With r²SCAN, we obtain for Zn₂Pd₃TiH (Cmmm, No. 65) a maximum local magnetic moment of 0.56 μ_B, a J_s of 0.00 T, a magnitude of the spin polarisation of the Fermi-level density of states of 0.0 % and an energy of the lowest non-ferromagnetic order relative to the ferromagnetic state of -10 meV per magnetic atom.

With r²SCAN, we obtain for Mo₂NiLi₇O₁₀ (P1̄, No. 2) (remark: the magnetic order is undecided) a maximum local magnetic moment of 1.61 μ_B, a J_s of 0.13 T and an energy of the lowest non-ferromagnetic order relative to the ferromagnetic state of -1 meV per magnetic atom.

Calculations on FeLaN₂ (P3₁21, No. 152) with r²SCAN yield a maximum local magnetic moment of 2.92 μ_B, a J_s of 0.00 T and an energy of the lowest non-ferromagnetic order relative to the ferromagnetic state of -716 meV per magnetic atom.

With GGA-PBE, we obtain for MgVPt (F-43m) a maximum local magnetic moment of 1.70 μ_B, a J_s of 0.00 T, a magnitude of the spin polarisation of the Fermi-level density of states of 0.0 % and an energy of the lowest non-ferromagnetic order relative to the ferromagnetic state of -95 meV per magnetic atom.

With r²SCAN+rVV10, we obtain for GdSbBr₆ (R3, No. 146) (remark: the magnetic order is undecided) a maximum local magnetic moment of 6.97 μ_B, a J_s of 0.30 T and an energy of the lowest non-ferromagnetic order relative to the ferromagnetic state of 0.0 meV per magnetic atom.

Calculations on LuBr2 (P63/mmc) with GGA-PBE yield a maximum local magnetic moment of 0.32 μ_B, a J_s of 0.00 T and an energy of the lowest non-ferromagnetic order relative to the ferromagnetic state of -1 meV per magnetic atom.

Calculations on 1T-LiTiS2 (P-3m1) with r²SCAN (remark: the magnetic order is undecided) yield a maximum local magnetic moment of 0.67 μ_B, a J_s of 0.16 T, a magnitude of the spin polarisation of the Fermi-level density of states of 37 % and an energy of the lowest non-ferromagnetic order relative to the ferromagnetic state of 2 meV per magnetic atom.

Calculations on RuBr₂F (Immm, No. 71) with optB86b-vdW (remark: the magnetic order is undecided) yield a maximum local magnetic moment of 0.58 μ_B, a J_s of 0.13 T, a magnitude of the spin polarisation of the Fermi-level density of states of 100 % and an energy of the lowest non-ferromagnetic order relative to the ferromagnetic state of 1 meV per magnetic atom.

With r²SCAN, we obtain for MnCu₂Sb (R3̄m, No. 166) a maximum local magnetic moment of 3.98 μ_B, a J_s of 0.00 T, a magnitude of the spin polarisation of the Fermi-level density of states of 0.0 % and an energy of the lowest non-ferromagnetic order relative to the ferromagnetic state of -17 meV per magnetic atom.

Calculations on Mn₂TbBaO₅ (P4/mmm, No. 123) with r²SCAN (remark: 4f moments left out) yield a maximum local magnetic moment of 3.54 μ_B, a J_s of 0.00 T, a magnitude of the spin polarisation of the Fermi-level density of states of 0.0 % and an energy of the lowest non-ferromagnetic order relative to the ferromagnetic state of -135 meV per magnetic atom.

Calculations on TcRbO₃ (Pm3̄m, No. 221) with r²SCAN yield a maximum local magnetic moment of 0.61 μ_B, a J_s of 0.00 T, a magnitude of the spin polarisation of the Fermi-level density of states of 0.0 % and an energy of the lowest non-ferromagnetic order relative to the ferromagnetic state of -30 meV per magnetic atom.

Calculations on NiCs₂Sb₂ (Cmmm, No. 65) with r²SCAN+rVV10 yield a maximum local magnetic moment of 0.46 μ_B, a J_s of 0.00 T, a magnitude of the spin polarisation of the Fermi-level density of states of 0.0 % and an energy of the lowest non-ferromagnetic order relative to the ferromagnetic state of -7 meV per magnetic atom.

Calculations on Fe₂KAs₂ (I4/mmm, No. 139) with r²SCAN yield a maximum local magnetic moment of 2.86 μ_B, a J_s of 0.00 T and a magnitude of the spin polarisation of the Fermi-level density of states of 0.0 %.

Calculations on Ga₃La₅ (I4/mcm, No. 140) with r²SCAN yield a maximum local magnetic moment of 0.15 μ_B, a J_s of 0.08 T, a magnitude of the spin polarisation of the Fermi-level density of states of 6 % and an energy of the lowest non-ferromagnetic order relative to the ferromagnetic state of 19 meV per magnetic atom.

With r²SCAN, we obtain for Mg₇Y₆Ba₂ (I4/mmm, No. 139) a maximum local magnetic moment of 0.18 μ_B, a J_s of 0.04 T, a magnitude of the spin polarisation of the Fermi-level density of states of 1 % and an energy of the lowest non-ferromagnetic order relative to the ferromagnetic state of 7.2 meV per magnetic atom.

Calculations on Mn₃GeH (Pm3̄m, No. 221) with r²SCAN yield a maximum local magnetic moment of 2.96 μ_B, a J_s of 0.00 T, a magnitude of the spin polarisation of the Fermi-level density of states of 0.0 % and an energy of the lowest non-ferromagnetic order relative to the ferromagnetic state of -71 meV per magnetic atom.

With r²SCAN, we obtain for C14 Be₂V (remark: the magnetic order is undecided) a maximum local magnetic moment of 0.71 μ_B, a J_s of 0.00 T, a magnitude of the spin polarisation of the Fermi-level density of states of 0.0 % and an energy of the lowest non-ferromagnetic order relative to the ferromagnetic state of 0.0 meV per magnetic atom.

Calculations on antiperovskite AgMn₃N (Pm3̄m, No. 221) with r²SCAN yield a maximum local magnetic moment of 3.30 μ_B, a J_s of 1.96 T, a magnitude of the spin polarisation of the Fermi-level density of states of 19 % and an energy of the lowest non-ferromagnetic order relative to the ferromagnetic state of 12.1 meV per magnetic atom. Experimentally, it has an ordered moment of 3.1 μB (powder, for Mn, 4.2 K, neutron diffraction).

With r²SCAN, we obtain for Sn₃Al₂Nb₂Ti₈ (P6̄m2, No. 187) (remark: the magnetic order is undecided) a maximum local magnetic moment of 0.38 μ_B, a J_s of 0.02 T and a magnitude of the spin polarisation of the Fermi-level density of states of 16 %.

Calculations on PbMgEr₆ (Fm3̄m, No. 225) with r²SCAN (remark: 4f moments left out) yield a maximum local magnetic moment of 0.23 μ_B, a J_s of 0.11 T, a magnitude of the spin polarisation of the Fermi-level density of states of 4 % and an energy of the lowest non-ferromagnetic order relative to the ferromagnetic state of 6 meV per magnetic atom.

With r²SCAN, we obtain for Ni₃MgH (Pm3̄m, No. 221) a maximum local magnetic moment of 0.32 μ_B, a J_s of 0.19 T, a magnitude of the spin polarisation of the Fermi-level density of states of 80 % and an energy of the lowest non-ferromagnetic order relative to the ferromagnetic state of 21 meV per magnetic atom.

With r²SCAN+rVV10, we obtain for VTaTe (P4/nmm, No. 129) a maximum local magnetic moment of 0.95 μ_B, a J_s of 0.00 T, a magnitude of the spin polarisation of the Fermi-level density of states of 0.0 % and an energy of the lowest non-ferromagnetic order relative to the ferromagnetic state of -24.9 meV per magnetic atom.

With r²SCAN+rVV10, we obtain for Ba2As (R-3m) a maximum local magnetic moment of 0.05 μ_B, a J_s of 0.07 T and a magnitude of the spin polarisation of the Fermi-level density of states of 45 %.

Calculations on FeAgSe₂ (P4̄m2, No. 115) with r²SCAN yield a maximum local magnetic moment of 3.47 μ_B, a J_s of 0.00 T and an energy of the lowest non-ferromagnetic order relative to the ferromagnetic state of -382 meV per magnetic atom.

With r²SCAN, we obtain for NiAs-type vanadium monophosphide a maximum local magnetic moment of 1.14 μ_B, a J_s of 0.00 T, a magnitude of the spin polarisation of the Fermi-level density of states of 0.0 % and an energy of the lowest non-ferromagnetic order relative to the ferromagnetic state of -61 meV per magnetic atom.

Calculations on niobium diboride (P6₃/mmc, No. 194) with r²SCAN (remark: the magnetic order is undecided) yield a maximum local magnetic moment of 0.27 μ_B, a J_s of 0.26 T, a magnitude of the spin polarisation of the Fermi-level density of states of 42 % and an energy of the lowest non-ferromagnetic order relative to the ferromagnetic state of 3 meV per magnetic atom.

Calculations on iron monoxide (C2/c, No. 15) with PBE0 yield a maximum local magnetic moment of 3.44 μ_B, a J_s of 0.00 T and an energy of the lowest non-ferromagnetic order relative to the ferromagnetic state of -56 meV per magnetic atom. Experimentally, FeO (Fm-3m) has an ordered moment of 4.03 μB (for Fe, for the composition Fe₀.₉₉O, at 8 K, by neutron diffraction, on a powder).

Calculations on PdMnAs₂ (P3̄m1, No. 164) with r²SCAN yield a maximum local magnetic moment of 3.58 μ_B, a J_s of 0.00 T, a magnitude of the spin polarisation of the Fermi-level density of states of 0.0 % and an energy of the lowest non-ferromagnetic order relative to the ferromagnetic state of -75 meV per magnetic atom.

With r²SCAN, we obtain for MoMg₃Er₄ (I4/mmm, No. 139) (remark: 4f moments left out) a maximum local magnetic moment of 1.77 μ_B, a J_s of 0.00 T, a magnitude of the spin polarisation of the Fermi-level density of states of 0.0 % and an energy of the lowest non-ferromagnetic order relative to the ferromagnetic state of -10.8 meV per magnetic atom.

Calculations on SnEuCaCl₆ (P6̄, No. 174) with r²SCAN+rVV10 (remark: the magnetic order is undecided) yield a maximum local magnetic moment of 6.87 μ_B, a J_s of 0.38 T and an energy of the lowest non-ferromagnetic order relative to the ferromagnetic state of 0.0 meV per magnetic atom.

With r²SCAN, we obtain for Ca4Mg2N3 (P-3m1) a maximum local magnetic moment of 0.05 μ_B, a J_s of 0.00 T, a magnitude of the spin polarisation of the Fermi-level density of states of 0.0 % and an energy of the lowest non-ferromagnetic order relative to the ferromagnetic state of -15 meV per magnetic atom.

Calculations on Al₃Cr₈B₆ (Cmmm, No. 65) with r²SCAN (remark: the magnetic order is undecided) yield a maximum local magnetic moment of 1.99 μ_B, a J_s of 0.22 T and a magnitude of the spin polarisation of the Fermi-level density of states of 34 %.